{"compound": "InVO₃", "space_group": "No. 62", "method": "r2SCAN+U", "remark": "the magnetic order is undecided", "largest atomic moment [μB]": 1.53, "magnetisation [T]": 0.00, "lead of parallel spins over the best other order [meV per magnetic atom]": -1}
{"compound": "Sc₃TiO₆", "space_group": "No. 206", "method": "r2SCAN", "remark": "the magnetic order is undecided", "largest atomic moment [μB]": 0.67, "magnetisation [T]": 0.10, "lead of parallel spins over the best other order [meV per magnetic atom]": 1}
{"compound": "SrCeH4", "space_group": "P4/mmm", "method": "r2SCAN", "remark": "the magnetic order is undecided", "largest atomic moment [μB]": 0.99, "magnetisation [T]": 0.19, "size of the spin polarisation at Fermi level [%]": 28}
{"compound": "ilmenite-type NiMnO₃", "method": "r2SCAN+U", "largest atomic moment [μB]": 2.57, "magnetisation [T]": 0.25, "lead of parallel spins over the best other order [meV per magnetic atom]": -62.1, "experimental value": "ordered moment = 2.2 μB (for Mn, neutron diffraction), saturation magnetisation = 0.126 T (ilmenite, 298 K)"}
{"compound": "LiVF3", "space_group": "R3c", "method": "r2SCAN+U", "largest atomic moment [μB]": 2.28, "magnetisation [T]": 0.64, "lead of parallel spins over the best other order [meV per magnetic atom]": 1}
{"compound": "YFe₈Ga₄", "space_group": "No. 139", "method": "r2SCAN", "largest atomic moment [μB]": 2.90, "magnetisation [T]": 1.24, "size of the spin polarisation at Fermi level [%]": 10, "lead of parallel spins over the best other order [meV per magnetic atom]": 108}
{"compound": "NiMnSc₂O₆", "space_group": "No. 146", "method": "r2SCAN+U", "largest atomic moment [μB]": 2.66, "magnetisation [T]": 0.00, "lead of parallel spins over the best other order [meV per magnetic atom]": -3}
{"compound": "Cr₃GaN", "space_group": "No. 115", "method": "r2SCAN", "largest atomic moment [μB]": 2.43, "magnetisation [T]": 0.00, "size of the spin polarisation at Fermi level [%]": 0.00, "lead of parallel spins over the best other order [meV per magnetic atom]": -235}
{"compound": "MnGaF₅", "space_group": "No. 15", "method": "r2SCAN+U", "largest atomic moment [μB]": 4.20, "magnetisation [T]": 0.00, "lead of parallel spins over the best other order [meV per magnetic atom]": -3}
{"compound": "CuTa2O6", "space_group": "P42/mnm", "method": "r2SCAN", "largest atomic moment [μB]": 0.72, "magnetisation [T]": 0.00, "lead of parallel spins over the best other order [meV per magnetic atom]": -16}
{"compound": "stannite-type Cu₂MnSnS₄", "method": "r2SCAN+U", "largest atomic moment [μB]": 4.31, "magnetisation [T]": 0.00, "lead of parallel spins over the best other order [meV per magnetic atom]": -4.8, "experimental value": "ordered moment = 4.28 μB (single crystal, for Mn, 2 K, single-crystal neutron diffraction), saturation moment per atom = 0.5875 μB (in a saturating field, 1.4 K, vibrating-sample magnetometry)"}
{"compound": "Ta3AlC", "space_group": "Pm-3m", "method": "r2SCAN", "remark": "the magnetic order is undecided", "largest atomic moment [μB]": 0.14, "magnetisation [T]": 0.17, "size of the spin polarisation at Fermi level [%]": 4, "lead of parallel spins over the best other order [meV per magnetic atom]": 3}
{"compound": "Cu₅V₂O₁₀", "space_group": "No. 14", "method": "r2SCAN+U", "largest atomic moment [μB]": 0.70, "magnetisation [T]": 0.00, "lead of parallel spins over the best other order [meV per magnetic atom]": -9}
{"compound": "La₄IrO₇", "space_group": "No. 12", "method": "r2SCAN", "remark": "the magnetic order is undecided", "largest atomic moment [μB]": 0.06, "magnetisation [T]": 0.01, "size of the spin polarisation at Fermi level [%]": 12, "lead of parallel spins over the best other order [meV per magnetic atom]": 2}
{"compound": "B2 ScMg", "method": "r2SCAN", "remark": "the magnetic order is undecided", "largest atomic moment [μB]": 0.19, "magnetisation [T]": 0.00, "size of the spin polarisation at Fermi level [%]": 0.00, "lead of parallel spins over the best other order [meV per magnetic atom]": -1}
{"compound": "Fe₃Pt₄Al", "space_group": "No. 123", "method": "r2SCAN", "largest atomic moment [μB]": 3.33, "magnetisation [T]": 1.12, "size of the spin polarisation at Fermi level [%]": 58, "lead of parallel spins over the best other order [meV per magnetic atom]": 30.1}